DFT-r2SCAN gives the neutral tin vacancy in SnSi2Ge3 (space group P3m1) (24-atom cell, from the pure elements) a formation energy of 2.2 eV.
PET-OMat-S (machine-learned potential) gives a substitutional bismuth impurity at the tantalum site (6-fold site) in Ta3CN2 (space group Cm) (1 in 18) a substitution energy of 7.4 eV.
DFT-PBE gives the neutral germanium vacancy (site 2 of 3) in SnSi3CGe3 (space group P3m1) (32-atom cell, from the pure elements) (remark: doubtful: it includes the strain energy of another functional's geometry) a formation energy of 2.2 eV.
DFT-PBEsol predicts that a (010)-oriented Ti2SiGe surface (space group P-6m2) (5.2 Å film) has a surface energy of 1.8 J/m².
DFT-PBEsol predicts that a substitutional selenium impurity at the chlorine site in K2ClBr (space group R-3m) (1 in 7) has a net spin moment of the cell of 0.998 μB and a largest spin moment on one atom of 0.493 μB.
DFT (LDA) gives a (110)-oriented Al2AgCo surface (space group P4/mmm) (4.0 Å film) (remark: doubtful) a magnetic moment of 0.0 μB per atom.
rev-vdW-DF2 predicts that Zr3ScN (space group Cmcm) (remark: doubtful: the average over energy may be far from the value at the Fermi level itself, and can even change the other way) has a density of states within about 0.4 eV of the Fermi level of 0.718 states/eV per atom.
DFT-PBE gives a (010)-oriented WTi3CN surface (space group Imm2) (4.3 Å film) a surface energy of 1.9 J/m².
SCAN gives NiCoSi4 (space group R-3m) a density of states within about 0.4 eV of the Fermi level of 0.177 states/eV per atom.
PET-OMAD-S (machine-learned potential) gives MoW2Si6 (space group C222) a formation energy of -0.5 eV per atom.
PBEsol+D3 gives a 2D sheet of LiO4I (space group I41/a) (1 layer) an ionization energy of 8.4 eV.
vdW-DF predicts that the (11-20) surface of NaYF4 (space group R-3m) (5.7 Å film) has a computed smallest direct gap of 5.965 eV.
PET-MAD-S 1.6 (machine-learned potential) gives TaMoS2Se2 (space group Pm) (remark: doubtful: it includes the strain energy of another functional's geometry) a formation energy of -1.0 eV per atom.
SCAN gives CuPt-ordered InGaSb2 (space group R3m) (remark: doubtful: it includes the strain energy of another functional's geometry) a formation energy of -0.1 eV per atom.
DFT-PBE gives a (001)-oriented Ga2Ge2O7 surface (space group C2/c) (4.6 Å film) a surface energy of 0.9 J/m².
r²SCAN+rVV10 gives GeBi2Te4 (space group R3m) a computed widest gap near the Fermi level of 0.487 eV and a computed gap between filled and empty levels of 0.487 eV. In experiments on GeBi2Te4 (R-3m), the band gap is 0.2 eV.
r²SCAN+D3(BJ) gives Ga4InAlSe3S3 (space group Cm) a volume of 24 Å³ per atom.
DFT (LDA) gives NiFeLi2O4 (space group I-4m2) (remark: doubtful) a density of states within about 0.4 eV of the Fermi level of 0.557 states/eV per atom and a spin polarisation near the Fermi level of -45.20 %.
DFT-PBEsol predicts that a (11-20)-oriented ZnMgSe2 surface (space group R3m) (8.2 Å film) has a mean distance to the nearest neighbour of 2.434 Å, a distance between the film's outermost nuclei of 6.719 Å and a shortest distance between two atoms of 2.374 Å.
DFT-PBEsol gives LuH2 (space group I4/mmm) (under -2% of biaxial strain in the (001) plane) a lattice constant a of 3.439 Å and a lattice constant c of 5.038 Å.
DFT-PBE predicts that a (010)-oriented CoScSi surface (space group Pnma) (6.0 Å film) has a mean distance to the nearest neighbour of 2.405 Å, a distance between the film's outermost nuclei of 3.926 Å and a shortest distance between two atoms of 2.282 Å.
PET-MAD-S 1.6 (machine-learned potential) predicts that PbSiC2 (space group R3m) has a formation energy of 0.8 eV per atom.
rigid-ion Morse (force field) gives SnTiCa2O6 (space group P4/mmm) a bulk modulus of 168 GPa.
DFT-PBE predicts that a substitutional boron impurity at the carbon site (site 2 of 5) in TiSi4C5 (space group R3m) (1 in 20) has a substitution energy of 1.9 eV.